Simulation summary

Calculations on alamosite (lead(II) metasilicate) with LAK yield an a of 11.287 Å, a lattice constant b of 7.121 Å, a lattice parameter c of 13.120 Å and a unit cell parameter beta of 119.56 °. As measured, it has a = 11.195, b = 7.037 Å (single crystal, single-crystal X-ray diffraction, on the paper's own axes).
With revTPSS, we obtain for NdB6 (neodymium hexaboride) (Pm-3m, No. 221) an a of 4.113 Å. Experimentally, NdB6 (Pm-3m) has a = 4.128 Å.
Calculations on orthorhombic beryllium silicon nitride with RPBE yield an E_f of -1.0 eV atom⁻¹.
Calculations on SrSn2Se4 (Fdd2, No. 43) with r2SCAN+rVV10 (remark: it relaxed far from the starting structure) yield a V/N of 30 Å³ per atom. Experimentally, it has a volume of 28.99 Å³/atom (293 K, diffraction).